DFT results

[HISS] LuInAl2O6 (P-3m1): volume per atom = 10.9 Å³/atom
[TM] rock salt indium mononitride (Fm-3m, #225), uniaxial strain ε = +1% along [111]: volume per atom = 12.7 Å³/atom [experiment: unstrained InN (P63mc): volume = 15.39 Å³/atom (diffraction)]
[DFT (r2SCAN)] Li2ThGeSe4 (P2/m, #10): volume per atom = 23.7 Å³/atom
[DFT (r2SCAN)] Ag2ZnO4 (I41/a, #88): volume per atom = 11.6 Å³/atom
[PET-OMat-S (machine-learned potential)] Mg6RhAg (I4/mmm, #139): volume per atom = 19.5 Å³/atom
[N12] TaHf2Mo3Al2 (C2, #5): volume per atom = 16.7 Å³/atom
[DFT (r2SCAN)] CuYGe (P63mc, #186) (remark: doubtful): volume per atom = 19.1 Å³/atom
[AM05] CsMgAgS2 (Cmme, #67), -3% equibiaxial strain in (010): volume per atom = 26.2 Å³/atom
[GFN1-xTB (tight binding)] Ti5VC3N3 (P3m1): volume per atom = 9.1 Å³/atom
[HISS] PdPt3Ag4 (C222, #21): volume per atom = 16.2 Å³/atom
[rVV10] In4SeS3 (Cm), -1% biaxial strain in the (100) plane: volume per atom = 28.0 Å³/atom
[GAM] Ca3MgSc2Ag6 (I4mm): volume per atom = 24.1 Å³/atom
[MACE-MPA-0 (machine-learned potential)] Ti3V2WRh3Ga3 (Imm2, #44): volume per atom = 14.4 Å³/atom
[DFT (r2SCAN)] ordered In0.2Ga0.8P0.4Sb0.6 (R3m, #160), at 4 GPa: volume per atom = 25.0 Å³/atom
[hybrid DFT (HSE06)] VFeF6 (R-3, #148), +1% equibiaxial strain in (0001): volume per atom = 13.6 Å³/atom
[EAM (force field)] CoAl4 (R-3m, #166): volume per atom = 15.5 Å³/atom